Benchmark for NdOBiS2 (P4/nmm)

Lattice constant a: calculated: rev-vdW-DF2 3.979 Å | measured: 3.996 Å (tetragonal P4/nmm); 3.98 Å (powder)
Lattice constant c: calculated: rev-vdW-DF2 13.76 Å | measured: 13.464 Å (tetragonal P4/nmm); 13.56 Å (powder)